Formula  Space group  Case  Theory  Remark  Calculated electronic band gap [eV]  lab value
A15 V3Pd  Pm-3n  +1.5% uniaxial strain along [111]  hybrid DFT (HSE06)  -  0.00  unstrained V3Pd (A15, Pm-3n): band gap = 0 eV (a metal, no gap)
BaAgAlF6  P312  at 3 GPa  hybrid DFT (HSE06)  -  5.11  -
Fe2Se3  R-3  no spin  DFT (r2SCAN)  -  0.00  -
wurtzite-stannite Cu2ZnGeSe4  -  -  r2SCANh  -  0.83  Cu2ZnGeSe4 (phase not stated): band gap = 1.6 eV (direct)
K2PdH6  Fm-3m  -  DD-RSH-CAM  -  6.17  -
AlW3 intermetallic  Immm  -  MS0  -  0.00  -
SrCuO2  Cmcm  +1% uniaxial strain along [010]  HISS  doubtful  1.52  unstrained SrCuO2 (Cmcm): band gap = 1.42 eV (single crystal, 300 K, polarized absorption)
Mg2ZnHg9S6Te6  Cm  -  DFT-PBEsol  -  0.00  -
tin oxide (SnO2)  Fd-3m  -  DFT (LDA)  -  1.88  SnO2 (phase not stated): band gap = 3.5 eV (approximate value, undoped n-type)
PbCd2SSe2  P3m1  -  DFT-PBEsol  doubtful: the gap is so narrow that the bands may be crossed or inverted  0.09  -
NdAs2O4Cl  P4/mmm  -  hybrid DFT (HSE06)  doubtful  1.10  -
Ni2AuCuSn4 intermetallic  P-3m1  -  SG4  -  0.00  -
MoPtSe3Te  Cm  under 1.5 GPa pressure  hybrid DFT (HSE06)  -  0.00  -
ordered MoTe1.25S0.75  Cm  under +3% shear between [001] and [010]  DD-r2SCANH  -  0.99  -
magnesium cadmium mercury sulfide (MgCd2HgS4)  I-42m  -  PBE0-1/3  -  3.39  -
palladium telluride (PdTe)  Fm-3m  biaxial ε∥ = +1.5%, (001) plane  WC  -  0.00  unstrained PdTe (NiAs type, P63/mmc): band gap = 0 eV (a metal, no gap)